Simulation summary

| compound | symmetry | case | experiment | method | remark | result |
|---|---|---|---|---|---|---|
| La<sub>5</sub>PAs<sub>4</sub> | Immm, No. 71 | - | - | PET-MAD-S 1.6 (machine-learned potential) | - | min. optical phonon freq. at Γ (imag. as negative) 67.15 1/cm |
| TaS<sub>2</sub> (tantalum(IV) sulfide) | P2<sub>1</sub>/c, No. 14 | - | - | rSCAN | - | density of states N(E) averaged over approximately E<sub>F</sub> ± 0.4 eV 0.298 states/eV per atom |
| cubic perovskite BaFeO<sub>3</sub> | - | - | saturation moment per atom = 0.7 μB (cubic perovskite, powder, in a saturating field, magnetisation) | SCAN | - | net magnetic moment μ 0.80 Bohr magnetons per atom |
| AgSc<sub>4</sub>AlSe<sub>8</sub> | P-42m, No. 111 | uniaxially strained by -2.4% along [100] | - | DFT-LDA | - | harmonic mean of the directional hole effective masses 1.118 m₀ |
| HfZr<sub>2</sub>Ni<sub>4</sub>As<sub>4</sub> | Pm, No. 6 | - | - | r²SCAN | - | mean distance between the Ni site and its first-shell neighbors 2.644 angstrom |
| Zn<sub>6</sub>S<sub>2</sub>Te<sub>3</sub>Se | P1, No. 1 | P = 1 GPa | - | HSE | - | theoretical band gap 2.23 eV |
| Cu<sub>2</sub>CdHfSe<sub>4</sub> | P1, No. 1 | - | - | HSE | doubtful: it includes the strain energy of another functional's geometry | energy per atom referenced to the I-42m atomic arrangement 81.00 meV atom⁻¹ |
| Sc3TeS2 | P-3m1 | - | - | TM | - | density of states N(E) averaged over approximately E<sub>F</sub> ± 0.4 eV 0.584 states/eV per atom |
| Pb<sub>3</sub>ZnSe<sub>3</sub>Te | Pmm2, No. 25 | - | - | HSE | - | theoretical band gap 0.77 eV |
| Cs<sub>6</sub>OSe<sub>2</sub> | P-3m1, No. 164 | lattice parameters set to Rb<sub>6</sub>OSe<sub>2</sub> values | - | r²SCAN | - | theoretical direct band gap 2.832 eV |
| C<sub>4</sub>H<sub>16</sub>Cl<sub>4</sub>FeN<sub>2</sub> | P2<sub>1</sub>/c, No. 14 | P = 2 GPa | - | r²SCAN+rVV10 | - | max. atomic spin moment m<sub>s</sub> 3.463 Bohr magnetons |
| NaScAs2O7 | C2 | +2% biaxial strain in the (001) plane | - | BLYP | - | theoretical band gap 2.74 eV |
| Au<sub>3</sub>AgIn<sub>3</sub>Sb<sub>2</sub> | C222, No. 21 | - | - | vdW-DF-cx | doubtful: it includes the strain energy of another functional's geometry | energy per atom referenced to the I-4m2 atomic arrangement 3.461 meV atom⁻¹ |
| Cu<sub>2</sub>ZnGeTe<sub>4</sub> | Aem2, No. 39 | - | - | GGA-PBEsol | - | atomic volume 26.6 Å^3/atom |
| KMgPO<sub>4</sub> (potassium magnesium phosphate) | P2<sub>1</sub>/c, No. 14 | - | - | DSH | - | theoretical direct band gap 9.477 eV |
| RuCu2Al4 | Cmmm | - | - | r²SCAN | - | density of states N(E) averaged over approximately E<sub>F</sub> ± 0.2 eV 0.266 states/eV per atom; Hill shear modulus 86.06 GPa; isotropic Young's modulus in the Voigt–Reuss–Hill (VRH) scheme 214.9 GPa; Poisson's ratio from the Hill-averaged bulk and shear moduli 0.249; longitudinal sound velocity v<sub>l</sub> (polycrystalline) 6.791 km s⁻¹; shear sound speed (polycrystalline) 3.928 km s⁻¹ |
| Ni8Zn | I4/mmm | - | - | MACE-MPA-0 (machine-learned potential) | - | ΔE<sub>f</sub> -0.05 eV/atom |
| TiVS<sub>2</sub> | P-3m1, No. 164 | - | - | r²SCAN-L | - | theoretical band gap 0.00 eV |
| CoNi<sub>3</sub>Ge<sub>2</sub> | P4mm, No. 99 | lattice parameters set to PtNi<sub>3</sub>Ge<sub>2</sub> values | - | DFT-LDA | - | density of states N(E) averaged over approximately E<sub>F</sub> ± 0.2 eV 0.795 states/eV per atom; spin polarization near E<sub>F</sub> -25.94 %; max. atomic spin moment m<sub>s</sub> 0.286 Bohr magnetons |
| SmCoSi | P4/nmm, No. 129 | P = 6 GPa | - | PBEsol+SOC | - | density of states N(E) averaged over approximately E<sub>F</sub> ± 0.2 eV 2.965 states/eV per atom; max. atomic spin moment m<sub>s</sub> 5.395 Bohr magnetons; largest orbital moment magnitude on any atom 1.648 Bohr magnetons |
| K<sub>3</sub>Na<sub>2</sub>Br<sub>5</sub> | I4/mmm, No. 139 | lattice parameters set to K<sub>3</sub>In<sub>2</sub>Br<sub>5</sub> values | - | GGA-PBEsol | - | harmonic mean of the directional hole effective masses 1.484 m₀ |
| TiS<sub>3</sub> (titanium trisulfide) | Cmcm, No. 63 | - | - | rev-vdW-DF2 | - | ΔE<sub>f</sub> -1.17 eV/atom |
| Ru<sub>8</sub>Ag | I4/mmm, No. 139 | - | - | PET-OMat-S (machine-learned potential) | without LO-TO splitting | highest Γ-point phonon frequency 268 1/cm |
| NaAgBaCoV2O8 | P3m1 | - | - | rMS-RPBEl | doubtful: it includes the strain energy of another functional's geometry | ΔE<sub>f</sub> -1.89 eV/atom |
| Al<sub>3</sub>GaO<sub>4</sub> | C2, No. 5 | -1% (001) biaxial strain | - | HSE12 | - | photon energy at which the absorption coefficient reaches 10 μm⁻¹ 3.891 eV; reflectance (589 nm) 11.11 %; 589 nm refractive index 2.000; imaginary part of the refractive index at 589 nm 0.000; 193 nm refractive index 1.985; imaginary part of the refractive index at 193 nm 0.801 |
| Hf<sub>4</sub>FeCu<sub>3</sub> | Pmmm, No. 47 | - | - | PET-OMat-S (machine-learned potential) | - | Hill shear modulus 39.64 GPa; isotropic Young's modulus in the Voigt–Reuss–Hill (VRH) scheme 108.1 GPa; Poisson's ratio from the Hill-averaged bulk and shear moduli 0.364; longitudinal sound velocity v<sub>l</sub> (polycrystalline) 3.921 km s⁻¹; shear sound speed (polycrystalline) 1.813 km s⁻¹; Debye temperature (elastic) 238.7 K |
| Cd<sub>2</sub>Hg<sub>3</sub>S<sub>2</sub>Te<sub>3</sub> | Imm2, No. 44 | - | - | DFT-LDA | - | density of states N(E) averaged over approximately E<sub>F</sub> ± 0.2 eV 0.390 states/eV per atom |
| Sc3ZrNi2 | P4/mmm | - | - | SOGGA11 | - | density of states N(E) averaged over approximately E<sub>F</sub> ± 0.2 eV 1.139 states/eV per atom |
| HfPd<sub>6</sub>Ag | Amm2, No. 38 | - | - | GGA-PBEsol | doubtful: it relaxed to a cell whose proportions differ from the given one's by over 8% | density of states N(E) averaged over approximately E<sub>F</sub> ± 0.4 eV 0.796 states/eV per atom; energy per atom referenced to the P4/mmm atomic arrangement 4.660 meV atom⁻¹ |
| ZrNi<sub>4</sub>Sb | F-43m, No. 216 | -1.2% (001) biaxial strain | - | GGA-PBEsol | - | ρ 9.326 g/cc; mean nearest-neighbour (NN) spacing 2.529 angstrom; shortest Sb nearest-neighbour distance 2.811 angstrom; longest Sb–X distance (X = first-shell neighbor) 2.959 angstrom; lattice strain Δd/d<sub>0</sub> of the (001) planes 1.683 % |
| ε-titanium monoxide | - | -1.5% (0001) biaxial strain | - | GFN1-xTB (tight binding) | - | elastic strain energy 5.051 meV atom⁻¹; average in-plane stress (σ<sub>xx</sub> + σ<sub>yy</sub>)/2 (tensile > 0) -6.165 GPa |
| HfSiO4 | F-43m | +2.4% uniaxial strain along [110], other dimensions held | - | MACE-MPA-0 (machine-learned potential) | - | elastic strain energy 5.778 meV atom⁻¹; σ<sub>uniaxial</sub> (tensile > 0) 3.291 GPa |